Simulation summary

Q: What does DFT-HSE06 give for neutral antisite magnesium on the strontium sublattice in monoclinic MgCaSrPSb (Cc) (30-atom supercell)?
A: The theoretical maximum bandgap in the neighbourhood of the Fermi energy is 1.504 eV and the theoretical occupied-unoccupied gap is 1.504 eV.

Q: What does DFT-r2SCAN give for Mn substituting for Cr in a sheet of CrPS3Te (1 in 6) (remark: doubtful: the moment doesn't fit the electron count, so bands are partly filled on this k-mesh)?
A: The total spin moment ms of the cell is 18.5 μ_B and the largest local magnetic moment (spin contribution) is 3.463 μ_B.

Task: estimate the r²SCAN+SOC result for orthorhombic AgIrMoW(001) surface (Pmma) (9.8 Å thin film).
Answer: work function φ 4.19 eV

Task: estimate the optB86b-vdW result for Bi3S4 (R-3m).
Answer: N(E) within ~0.4 eV of EF 0.332 states/eV per atom

Task: estimate the DFT-PBEsol result for orthorhombic SnGa2ZnSr(100) surface (Imm2) (6.7 Å thin film).
Answer: work function φ 4.03 eV

Task: estimate the DFT-PBEsol result for rhombohedral GaMg2(10-10) surface (R32) (6.2 Å thin film).
Answer: work function φ 3.57 eV

Q: What does DFT-PBEsol give for chromium on the silicon site (site 1 of 2) in hexagonal Pt2Si (P-62m) (x_Cr = 16.7%)?
A: The a-axis lattice constant is 6.607 Å, the unit-cell parameter c is 3.444 Å, the mean dopant–neighbour distance over the 9 closest atoms is 2.535 Å and the change in average atomic volume is 0.746 %.

Q: What does DFT-r2SCAN give for aluminum on the magnesium site in trigonal Ni2LaMgP2 (P-3m1) (1 out of 4)?
A: The substitution energy E_sub is 0.03 eV.

Task: estimate the MACE-MPA-0 (machine-learned potential) result for monoclinic SnBaS3 (C2/m).
Answer: Voigt–Reuss–Hill shear modulus 12.21 GPa, E_VRH 31.89 GPa, ω_max(Γ) of the simulation cell 366.6 1/cm, Poisson's ratio (Voigt–Reuss–Hill average) 0.306, polycrystalline longitudinal sound velocity 3.330 km s⁻¹ and vt (polycrystal) 1.760 km s⁻¹

Q: What does DFT-r2SCAN give for tetragonal AlAuTa2 (P4/mmm)?
A: The E_form is -0.20 eV atom⁻¹.

Q: What does mBEEF give for Hg substituting for Al in Zr6RhAl2 (P-62m) (1 in 6) (remark: doubtful: it includes the strain energy of another functional's geometry)?
A: The substitution energy E_sub is 0.53 eV.

Q: What does DFT-r2SCAN give for the neutral boron self-interstitial in orthorhombic Ni2B (Pnma) (24-atom supercell)?
A: The N(E) within ~0.4 eV of EF is 0.454 states/eV per atom.

Task: estimate the HISS result for monoclinic WTa3Ca3N7Cl (Cm) (near configuration).
Answer: N(E) within ~0.4 eV of EF 0.253 states/eV per atom

Task: estimate the DFT-r2SCAN result for hexagonal CuPdBa2P2 (P-6m2).
Answer: theoretical band gap 0.00 eV

Q: What does PBEsol+DMFT give for P substituting for Te (next to 3 Ti) in TiMnTe4 (P-3m1) (1 in 16)?
A: The largest local d moment surviving at long times in the paramagnet is 3.119 μ_B and the largest unscreened (instantaneous) d-shell local moment is 3.348 μ_B.

Task: estimate the HISS result for the (101) surface of BaYCo4P4 (P4/mmm) (3.5 Å film).
Answer: theoretical band gap 0.00 eV

Task: estimate the DFT-r2SCAN result for monoclinic SnPbSTe(010) surface (Cm) (6.4 Å thin film).
Answer: surface formation energy 0.36 J/m2

Task: estimate the MACE-MPA-0 (machine-learned potential) result for neutral antisite calcium on the bismuth sublattice in rhombohedral BiCaBaBr (R-3m) (relative to the pure elements, supercell of 32 atoms).
Answer: formation enthalpy 4.48 eV

Q: What does SevenNet-0 (machine-learned potential) give for zirconium on the aluminum site in cubic Al2Pd (Fm-3m) (1 out of 16)?
A: The substitution energy E_sub is 0.53 eV.

Q: What does PET-OMAD-S (machine-learned potential) give for silver on the magnesium site (site 1 of 2) in triclinic ordered Mg0.5Hg0.5S (P1) (1 out of 8)?
A: The substitution energy E_sub is 3.20 eV.

Q: What does HISS+SOC give for tetragonal CuHfGe2(100) surface (P4/nmm) (7.5 Å thin film)?
A: The theoretical band gap is 0.00 eV.
As measured, bulk CuHfGe2 (P4/nmm) has a band gap of 0 eV (a metal, no gap).

Task: estimate the r²SCAN+rVV10 result for a neutral O interstitial in Mg14SiSb (P-6m2) (32-atom cell).
Answer: N(E) within ~0.4 eV of EF 0.320 states/eV per atom

Q: What does SOGGA give for TaNb2Si2 (P4/mbm)?
A: The N(E) within ~0.2 eV of EF is 0.618 states/eV per atom.

Task: estimate the DFT-r2SCAN result for trigonal Ag3AuPt2 (P-3m1).
Answer: a-axis lattice constant 5.658 Å and unit-cell parameter c 7.096 Å

Task: estimate the r²SCAN+rVV10 result for tetragonal Sc5SiS4 (I4/m).
Answer: N(E) within ~0.4 eV of EF 0.414 states/eV per atom

Q: What does r²SCAN+D3(BJ) give for orthorhombic GaInO3 (Cmc21)?
A: The median of the optical transition energies is 9.213 eV.

Task: estimate the DFT-HSE06 result for rhombohedral CaSb (R3m) (remark: doubtful: it includes the strain energy of another functional's geometry).
Answer: E_form -0.94 eV atom⁻¹

Q: What does DFT-PBEsol give for zinc on the aluminum site (site 1 of 2) in triclinic Al3Ba2 (P-1) (1 out of 18)?
A: The substitution energy E_sub is 0.05 eV.

Task: estimate the PBEsol+DMFT result for HfV2B6 (P6/mmm).
Answer: largest local d moment surviving at long times in the paramagnet 0.245 μ_B, largest unscreened (instantaneous) d-shell local moment 1.796 μ_B and quasiparticle mass enhancement factor m*/mb 1.238

Q: What does DFT-PBEsol give for neutral antisite cesium on the sodium sublattice in monoclinic VNaCs2O4 (P21/m) (relative to the pure elements, supercell of 32 atoms)?
A: The formation enthalpy is 0.74 eV.

Task: estimate the r²SCAN+D3(BJ) result for a neutral S vacancy (site 5 of 10) in Hf3ZrTaS10 (P3m1) (45-atom cell).
Answer: mean outward displacement of first-shell atoms from the defect site 0.286 Å and maximum host-atom displacement 0.303 Å

Task: estimate the DFT-r2SCAN result for tetragonal Zr2N (I41/amd).
Answer: a-axis lattice constant 4.522 Å, unit-cell parameter c 9.632 Å, density 6.624 g/cc, mean nearest-neighbor separation 2.240 Å and shortest nearest-neighbor distance 2.240 Å